First-principles data

When Zr4C3N (No. 221) is calculated with MACE-MPA-0 (machine-learned potential), the cell volume per atom is 12.9 Å³/atom.
We ran PET-MAD-S 1.6 (machine-learned potential) on AuPb2Sn2 (Aea2) and found that its cell volume per atom is 27.8 Å³/atom.
When Sn2Ge2SSe3 (No. 6) is calculated with rev-vdW-DF2, the cell volume per atom is 24.9 Å³/atom.
When GeCSi2O8 (No. 143) is calculated with SevenNet-l3i5 (machine-learned potential), the cell volume per atom is 14.1 Å³/atom.
When Zn2Mg2Si4P3N5 (No. 1) is calculated with DFT-PBE, the cell volume per atom is 13.9 Å³/atom.
We ran DFT-PBE on Mg4As2BrCl (No. 10) and found that its cell volume per atom is 22.7 Å³/atom.
We ran SevenNet-l3i5+D3(BJ) (machine-learned potential) on YF3 (Pnma) (remark: doubtful: it relaxed to a cell whose proportions differ from the given one's by over 8%) and found that its cell volume per atom is 12.3 Å³/atom. Experiment gives it a volume of 11.96 Å³/atom (diffraction).
We ran PW91 on rock salt zirconium nitride and found that its cell volume per atom is 12.1 Å³/atom. In the lab, it shows a volume of 11.99 Å³/atom (diffraction).
When zinc germanium nitride (ZnGeN2) (No. 160) is calculated with DFT-PBE, the cell volume per atom is 12.0 Å³/atom. In the lab, ZnGeN2 (Pna21) shows a volume of 11.40 Å³/atom (diffraction).
We ran DFT (r2SCAN) on SnGeSeTe (No. 160) and found that its cell volume per atom is 28.2 Å³/atom.
When PtSn4 (Ccce) is calculated with PET-MAD-S 1.6 (machine-learned potential), the cell volume per atom is 24.0 Å³/atom. In the lab, it shows a volume of 23.39 Å³/atom (diffraction).
When diamond-cubic Ge (Fd-3m) is calculated with DFT-PBE, the cell volume per atom is 24.0 Å³/atom. In experiments on it, the volume is 22.63 Å³/atom (298 K, diffraction).
When Al5P3Sb2 (Cm) is calculated with DFT (r2SCAN), the cell volume per atom is 23.7 Å³/atom.
We ran DFT-PBEsol on zinc blende cadmium telluride (No. 216) and found that its cell volume per atom is 34.3 Å³/atom. Experimentally, it has a volume of 34.01 Å³/atom (diffraction).
We ran DFT-PBEsol on w-BN (P63mc) and found that its cell volume per atom is 5.9 Å³/atom. Experiment gives BN (F-43m) a volume of 5.91 Å³/atom (diffraction).
When sodium thioarsenate (Na3AsS4) (No. 114) is calculated with DFT-PBEsol, the cell volume per atom is 21.4 Å³/atom.